Within DFT-r2SCAN, the (101) surface plane of Zr5Mo (space group P4/mmm, #123) (t_film = 9.5 Å) is found to have a theoretical band gap Eg of 0.0 eV.
Within DFT-PBEsol, a neutral H interstitial in VS (space group P-6m2) (36-atom cell) is found to have an average DOS within approximately ±0.4 eV of the Fermi level of 0.662 states/eV per atom.
Within BEEF-vdW, Fe4Pt3CuNi (space group Cm, #8) is found to have a magnetic moment per atom of 1.4 μB/atom.
Measurements on undoped Cs2TeBr6 (Fm-3m) find an optical gap of 1.9 eV (powder, absorption edge). Within DSH, Se substituting for Br in vacancy-ordered double perovskite Cs2TeBr6 (space group Fm-3m) (1 in 24) is found to have a theoretical widest band gap in the vicinity of the Fermi level of 1.911 eV, a M_tot per cell of 1 μB and a largest single-site spin moment (m_max) of 0.279 μB.
Within DFT-HSE06, a neutral As vacancy in Ga3P2As (space group P63mc) (36-atom cell) (remark: doubtful) is found to have a theoretical widest band gap in the vicinity of the Fermi level of 0.609 eV and a M_tot per cell of 1 μB.
Hf3ZrP3O (space group Imma, #74) was studied in DFT-PBEsol (remark: doubtful: the cell and its end members may not have kept one structure), where its formation energy referenced to the Cmmm phases of Zr4P3O and Hf4P3O equals -3.754 meV atom⁻¹.
Zn substituting for Au in Cs3Au2I (space group P4/mmm) (25% Zn) was studied in DFT (LDA) (remark: doubtful), where its theoretical widest band gap in the vicinity of the Fermi level equals 1.105 eV.
CsAsH (space group C2/m) was studied in DFT-PBEsol, where its lowest Γ-point phonon frequency excluding acoustic modes (imaginary reported as negative) equals 48.48 1/cm.
Within BEEF-vdW, the (110) surface plane of orthorhombic NiGe (t_film = 7.2 Å) is found to have an average DOS within approximately ±0.2 eV of the Fermi level of 0.557 states/eV per atom.
Vanadium incorporated on the hafnium sublattice (next to 4 S, 1 Se and 1 Te) in Hf5S6Se2Te2 (space group Cm, #8) (substituted fraction x = 1/10) was studied in r2SCAN+D3(BJ) (remark: doubtful: the moment doesn't fit the electron count, so bands are partly filled on this k-mesh), where its M_tot per cell equals 1.994 μB and its largest single-site spin moment (m_max) equals 1.784 μB.
Nb8Ge (space group Fmmm, #69) was studied in MS-B86bl, where its average DOS within approximately ±0.2 eV of the Fermi level equals 0.931 states/eV per atom.
The (100) surface plane of ErPdAsP (space group P4/nmm, #129) (t_film = 3.9 Å) was studied in DFT-PBEsol, where its DOS spin polarization near EF equals -80.72 % and its largest single-site spin moment (m_max) equals 2.493 μB.